DFT results

Ca₂Ni₅Cu₁₂ (space group R3̄m, no. 166) by r2SCAN meta-GGA => mean atomic volume 13.1 A^3/atom
Fe3Pd4Cu (space group P4/mmm), (112) surface by r2SCAN meta-GGA => γ_surf 1.71 J/m²
Gd₃CuO₆ (space group P1̄, no. 2) by derived from the RPA on the spins' coupling (on r2SCAN+U's orbitals) => EFM − E_AFM for the lowest antiparallel configuration (RPA) 1.6 meV per magnetic atom
Ge₄SeS₃ (space group P1̄, no. 2) by r2SCAN meta-GGA => crystal density 4.24 g/cm^3, energy relative to the most stable decomposition products 46 meV atom⁻¹, cohesive energy 3.60 eV/atom
anti-Ruddlesden–Popper Ba4As2O (space group I4/mmm) by AFQMC on cohesion (against r2SCAN+rVV10) => AFQMC correction to the cohesive energy -0.35 eV/atom
Mg₂CoCr₃S₈(011̄5) surface (space group R3̄m, no. 166) by r2SCAN meta-GGA => γ_surf 0.95 J/m²
orthorhombic CaVO₃ by r2SCAN meta-GGA => mean atomic volume 10.7 A^3/atom
brucite (Mg(OH)₂) by rev-vdW-DF2 => crystal density 2.39 g/cm^3, energy relative to the most stable decomposition products -16 meV atom⁻¹ [observed: density 2.39 g/cm³ (brucite)]
Sc₅PS₄ (space group Immm, no. 71) by r2SCAN, harmonic => lowest Γ-point optical phonon frequency (r2SCAN, negative if imaginary) 114 cm^-1, highest q = 0 phonon frequency from the analytic part of the r2SCAN dynamical matrix 358 cm^-1, r2SCAN frequency of the softest cell-doubling mode (imaginary shown as negative) 61 cm^-1, wavenumber of the largest imaginary mode at the r²SCAN level (written as negative, 0 if absent) 0 cm^-1, upper limit of the r2SCAN phonon spectrum 359 cm^-1, first moment of the normalized r2SCAN phonon density of states 228 cm^-1
BaGa₂SiSe₆ (space group P1, no. 1) by HSE06 hybrid DFT => computed minimum direct band gap 3.29 eV, crystal density 4.76 g/cm^3, energy relative to the most stable decomposition products 16 meV atom⁻¹ [observed: BaGa2SiSe6 (alloy, R3): band gap 2.88 eV; BaGa2SiSe6 (trigonal, R3): density 4.984 g/cm³ (X-ray density)]
Sc₆SbSe₅ (space group C2/m, no. 12) by r2SCAN+rVV10 => magnetization M 0.00 μB per atom
orthorhombic MnCoSi(100) surface (space group Pnma, no. 62) by r2SCAN meta-GGA => γ_surf 2.19 J/m²
Fe₈Co₂Ga (space group C2/m, no. 12) by PBEsol+DMFT at 600 K with a fixed double counting, paramagnetic => band gap of the paramagnetic state from DMFT 0.0 eV, largest unscreened (instantaneous) local moment along one axis within DMFT 2.55 μ_B, maximum persistent local magnetic moment along one axis in the paramagnetic state (DMFT) 2.20 μ_B
Na₂SO₄ (space group Cmcm, no. 63) by r2SCAN meta-GGA => crystal density 2.74 g/cm^3, energy relative to the most stable decomposition products -141 meV atom⁻¹, cohesive energy 4.32 eV/atom [observed: density 2.697 g/cm³ (III, 298 K); Na2SO4 (Fddd): cohesive energy 2877.2 kJ/mol (enthalpy of atomisation at 298.15 K)]
BaBe₂(PO₄)₂ (space group P3̄m1, no. 164) by r2SCAN meta-GGA => formation enthalpy -2.92 eV/atom
Y₄Mg₃Tl (space group R3̄m, no. 166) by r2SCAN meta-GGA => mean atomic volume 27.3 A^3/atom
Cu₂InSe₂S(110) surface (space group Cmc2₁, no. 36) by r2SCAN meta-GGA => γ_surf 0.44 J/m²
Fe₃Au(102) surface (space group P4/mmm, no. 123) by r2SCAN meta-GGA => vacuum work function 4.60 eV
Ti₅Sn₃(101̄2) surface (space group P6₃/mcm, no. 193) by r2SCAN meta-GGA => γ_surf 1.48 J/m²
MnCoB₃ (space group Cmcm, no. 63) by r2SCAN meta-GGA => K0 253 GPa
CaFeO(AsO₄) (space group C2/c, no. 15) by r2SCAN+U => largest atomic magnetic moment 3.83 μ_B, magnetisation μ0M 0.00 T, min(E_non-FM) − EFM -140 meV per magnetic atom
antifluorite Li2Te (space group Fm-3m) by r2SCAN meta-GGA => G-modulus 20 GPa, Young's modulus of elasticity 48 GPa
Hf₆FeGa₂(101̄0) surface (space group P6̄2m, no. 189) by r2SCAN meta-GGA => γ_surf 1.86 J/m²
Ti₂Mn₄Al₃ (space group I4/mmm, no. 139) by r2SCAN meta-GGA => K0 82 GPa
monoclinic CuO (space group C2/c) by r2SCAN+U => K0 112 GPa
Nb₂Mn (space group I4/mmm, no. 139) by r2SCAN meta-GGA => crystal density 8.55 g/cm^3, energy relative to the most stable decomposition products 82 meV atom⁻¹, cohesive energy 5.30 eV/atom, electronic DOS g(EF) 0.47 per eV per atom
LaMn2GeN (space group Cmcm), (112) surface by r2SCAN meta-GGA => γ_surf 1.12 J/m²
YNi₄Ga₆(303̄1) surface (space group P6̄m2, no. 187), nonmagnetic calculation by r2SCAN meta-GGA => γ_surf 1.39 J/m²
rock-salt CaS (space group Fm-3m) by diffusion Monte Carlo on cohesion (with LDA's fixed nodes, against r2SCAN) => ΔE_coh (DMC − DFT) -0.14 eV/atom
spinel CdAl₂O₄ by r2SCAN meta-GGA => G-modulus 72 GPa, Young's modulus of elasticity 192 GPa
BaSn2 (space group P-3m1) by r2SCAN meta-GGA => magnetization M 0.00 μB per atom
Sb2Se5 (space group Fdd2) by r2SCAN+rVV10 => formation enthalpy -0.14 eV/atom